DFT results

Formula, Symmetry, Case, experimental value, Method, Calculated lowest direct bandgap [eV]
Se (elemental selenium), "C2/m, No. 12", at a pressure of 1 GPa, Se (P3221) at ambient pressure: smallest direct gap = 1.95 eV (at an unstated temperature), LDA, 0.604